Formula & Symmetry & Functional & Calculated Eg [eV] & experiment \\
\hline
LiBeVO₄ & I4̄ & r²SCANh & 5.02 & - \\
KScO₂ & P6₃/mmc & DFT-HSE06 & 5.49 & - \\
Be2SnGe2As2Te & P-4m2 & G0W0 with spin-orbit coupling & 0.53 & - \\
Fe₃Ni₂Si₃ & P6₃/mcm & DFT-r2SCAN & 0.00 & - \\
La₃CoC₄ & C2/m & r²SCAN+rVV10 & 0.00 & - \\
LiCu4Mg5(SO4)5F5 & P-1 & DFT-HSE06 & 4.29 & - \\
Li₂GdAlO₄ & I4̄2m & DFT-HSE06 & 6.75 & - \\
Ge₅O(AsO₄)₆ & R3̄ & r²SCAN+rVV10 & 3.61 & - \\
Sr₃ONF & Pnma & DFT-HSE06 & 2.92 & - \\
MgInO2 & R-3m & r²SCAN+U & 0.00 & - \\
Ba5(BO3)3Br & Pnma & r²SCAN+rVV10 & 4.49 & - \\
Zr4CN & I41md & DFT-HSE06 & 0.00 & - \\
Bi₂O₃ & P4/nmm & G0W0 with spin-orbit coupling & 0.99 & Bi2O3 (α, monoclinic, P21/c): band gap 2.8 eV \\
CaOsSi₂ & Cmcm & DFT-r2SCAN & 0.00 & - \\
LaN4 & I41/amd & r²SCAN+rVV10 & 0.00 & - \\
Hf17Ge18 & P21 & DFT-r2SCAN & 0.00 & - \\
Mg2SnSeI4 & Cmcm & DFT-HSE06 & 2.51 & - \\
BaZrN₂ & P4/nmm & r²SCANh & 2.10 & band gap 1.97 eV (polycrystal, optical absorption edge) \\
BiIn2O3F3 & Pbcm & G0W0 with spin-orbit coupling & 4.12 & - \\
CeAl₂N₃ & Cmc2₁ & r²SCANh & 1.52 & - \\
La₄Be₂Al₂O₁₁ & C2 & TASK & 5.25 & - \\
Na₁₅CuSi₁₆O₁₆N₁₆ & P1 & DFT-r2SCAN & 2.80 & - \\
Ag₂Co₂Te₅Se & Pmmn & DFT-r2SCAN & 0.00 & - \\
B-Ta₂O₅ & - & DFT-HSE06 & 4.70 & Ta2O5 (phase not stated): band gap 4.0 eV (n-type) \\